Calculated properties

Ge₅SSe₅Te₄ (P3m1, no. 156) by r2SCAN+D3(BJ) => cell volume per atom 25 Å3/atom
willemite-type zinc orthogermanate, -2% strain applied along the [0001] axis by r2SCAN+D3(BJ) => cell volume per atom 13 Å3/atom; vs experiment: unstrained Zn2GeO4 (R-3): volume = 13.41 Å³/atom (diffraction)